First-principles data

With r2SCAN+rVV10, we obtain for CsAg2I3 [Cmcm] a cell volume per atom of 39 Å³/atom. When CsAg2I3 (Pnma) is measured, the volume is 39.52 Å³/atom (diffraction).